Formula; Space group; Theory; Average volume per atom [Å^3/atom]; experiment
LaGa3O6; Pna2_1; DFT (r2SCAN); 12.0; -
BaZnSb2O5; Pnma; DFT (r2SCAN); 17.8; -
Zn4BeO5; Cc; DFT (r2SCAN); 10.6; -
Sn2Ge2Sb5; P-3m1; r²SCAN+rVV10; 30.1; -
Y6CrGe; P-4; DFT (r2SCAN); 28.9; -
CsCe(BO3)(CO3); P2/c; r²SCAN+rVV10; 14.4; -
YNiCoO4; P21/m; r²SCAN+U; 11.2; -
CrCoSi2; P2_1; DFT (r2SCAN); 11.3; -
Cs2LiAlF6; Fm-3m; DFT (r2SCAN); 15.3; -
SrAlO2F; P1; DFT (r2SCAN); 14.5; -
WAsO4; Pmc2_1; r²SCAN+rVV10; 15.2; -
RbNbO3; P63/mmc; DFT (r2SCAN); 14.9; RbNbO3 (P-1): volume 17.24 Å³/atom (diffraction)
TiTaBi2; P2_1/m; r²SCAN+rVV10; 22.7; -
TiCr2In; I4/mmm; DFT (r2SCAN); 16.2; -
BaCo4Pt2; P-3; DFT (r2SCAN); 17.3; -
MoAl4C3; R-3m; DFT (r2SCAN); 12.3; -